First-principles data

Al5N2P2As in R3m, No. 160, -1% axial strain in the [1-100] direction | GGA-PBEsol (remark: without LO-TO splitting) | highest phonon wavenumber at q = 0 (without LO–TO splitting) 699 cm^-1
Ag2In2SeS3 in C2, +1.5% biaxial strain in the (001) plane, other dimensions held | GGA-PBEsol (remark: without LO-TO splitting) | highest phonon wavenumber at q = 0 (without LO–TO splitting) 294 cm^-1
ZrKCs2OH5 in I4mm, No. 107 | GGA-PBEsol (remark: without LO-TO splitting) | highest phonon wavenumber at q = 0 (without LO–TO splitting) 1444 cm^-1
Ni5SiP in P4/mmm, No. 123 | PET-OMat-S (machine-learned potential) (remark: without LO-TO splitting) | highest phonon wavenumber at q = 0 (without LO–TO splitting) 394 cm^-1
Li5HF4 in R-3m, +1% biaxial strain in the (0001) plane | r²SCAN (remark: without LO-TO splitting) | highest phonon wavenumber at q = 0 (without LO–TO splitting) 1115 cm^-1
BiCaSe3 in C2/m, No. 12 | HSE (remark: without LO-TO splitting) | highest phonon wavenumber at q = 0 (without LO–TO splitting) 234 cm^-1
AuBa4 in Pm-3m, No. 221 | SG4 (remark: without LO-TO splitting) | highest phonon wavenumber at q = 0 (without LO–TO splitting) 102 cm^-1
GaAl3PAs3 in Amm2, +3% biaxial strain in the (001) plane | GGA-PBEsol (remark: without LO-TO splitting) | highest phonon wavenumber at q = 0 (without LO–TO splitting) 390 cm^-1
SnSrF6 in P312, No. 149 | WC (remark: without LO-TO splitting) | highest phonon wavenumber at q = 0 (without LO–TO splitting) 548 cm^-1
CsFr2H3 in I4/mmm, No. 139 | LDA+SOC (remark: without LO-TO splitting) | highest phonon wavenumber at q = 0 (without LO–TO splitting) 622 cm^-1
ScCdGaAl in Pmmm | SevenNet-l3i5 (machine-learned potential) (remark: without LO-TO splitting) | highest phonon wavenumber at q = 0 (without LO–TO splitting) 227 cm^-1
La2CoSn in R3m, +0.8% biaxial strain in the (11-20) plane | r²SCAN (remark: without LO-TO splitting) | highest phonon wavenumber at q = 0 (without LO–TO splitting) 182 cm^-1
titanium dibromide in R3m, No. 160, same cell size and shape as TiCl2 | HSE06+D3 (remark: without LO-TO splitting) | highest phonon wavenumber at q = 0 (without LO–TO splitting) 375 cm^-1
LiScAlBiO6 in R3, -3% uniaxial strain along [1-100] | GGA-PBEsol (remark: without LO-TO splitting) | highest phonon wavenumber at q = 0 (without LO–TO splitting) 680 cm^-1
Ba2MgWO6 in Fm-3m, on the lattice of Ba2CdWO6 | GGA-PBEsol (remark: without LO-TO splitting) | highest phonon wavenumber at q = 0 (without LO–TO splitting) 744 cm^-1 [expt.: unstrained Ba2MgWO6 (Fm-3m): highest zone-centre phonon = 812 cm⁻¹ (powder, Raman)]
Ba2TlKBr6 in R3, No. 146, same cell size and shape as KTlPb2Br6 | HSE (remark: without LO-TO splitting) | highest phonon wavenumber at q = 0 (without LO–TO splitting) 147 cm^-1
cadmium telluride | Stillinger-Weber (force field) (remark: without LO-TO splitting) | highest phonon wavenumber at q = 0 (without LO–TO splitting) 170 cm^-1 [expt.: highest zone-centre phonon = 141 cm⁻¹ (Raman scattering)]
ZnP2 in Pna21 | r²SCAN (remark: without LO-TO splitting) | highest phonon wavenumber at q = 0 (without LO–TO splitting) 474 cm^-1
GaZnHf4 in I422, No. 97 | PET-MAD-S 1.6 (machine-learned potential) (remark: without LO-TO splitting) | highest phonon wavenumber at q = 0 (without LO–TO splitting) 235 cm^-1
CuCd2As2O8 in P-1 | MACE-MPA-0 (machine-learned potential) (remark: without LO-TO splitting) | highest phonon wavenumber at q = 0 (without LO–TO splitting) 802 cm^-1
Sc3SeTe2 in Immm | HSE (remark: without LO-TO splitting) | highest phonon wavenumber at q = 0 (without LO–TO splitting) 280 cm^-1
Li2KRbSe2 in P4mm, No. 99, -1.5% isotropic strain within the (110) plane | r²SCAN (remark: without LO-TO splitting) | highest phonon wavenumber at q = 0 (without LO–TO splitting) 370 cm^-1
Sn3SiGe4 in Amm2, No. 38, +0.5% isotropic strain within the (100) plane | GGA-PBEsol (remark: without LO-TO splitting) | highest phonon wavenumber at q = 0 (without LO–TO splitting) 330 cm^-1
AuPtRuV in Pmmm, No. 47 | r²SCAN (remark: doubtful; without LO-TO splitting) | highest phonon wavenumber at q = 0 (without LO–TO splitting) 210 cm^-1
Cu2ZnSnS4 in I-4, +3.6% biaxial strain in the (001) plane, other dimensions held | PET-OMAD-S (machine-learned potential) (remark: without LO-TO splitting) | highest phonon wavenumber at q = 0 (without LO–TO splitting) 300 cm^-1 [expt.: unstrained Cu2ZnSnS4 (I-4): highest zone-centre phonon = 352 cm⁻¹ (single crystal, polarised Raman scattering)]
Pd2Nb in Immm, No. 71 | r²SCAN (remark: without LO-TO splitting) | highest phonon wavenumber at q = 0 (without LO–TO splitting) 195 cm^-1
Al5P4As in I-4 | GFN1-xTB (tight binding) (remark: without LO-TO splitting) | highest phonon wavenumber at q = 0 (without LO–TO splitting) 398 cm^-1
SrMgZn2Ge2 in P-3m1, -1.6% biaxial strain in the (0001) plane | GGA-PBEsol (remark: without LO-TO splitting) | highest phonon wavenumber at q = 0 (without LO–TO splitting) 237 cm^-1
InK2CsCl4 in P2/m, No. 10 | HSE (remark: without LO-TO splitting) | highest phonon wavenumber at q = 0 (without LO–TO splitting) 150 cm^-1
HgCu2BrCl2I in P1, No. 1, +0.8% isotropic strain within the (001) plane | HSE (remark: without LO-TO splitting) | highest phonon wavenumber at q = 0 (without LO–TO splitting) 215 cm^-1
NiPd5 in P4/mmm, No. 123 | SevenNet-0 (machine-learned potential) (remark: without LO-TO splitting) | highest phonon wavenumber at q = 0 (without LO–TO splitting) 206 cm^-1
MgPtO3 in Cmcm | HSE (remark: without LO-TO splitting) | highest phonon wavenumber at q = 0 (without LO–TO splitting) 754 cm^-1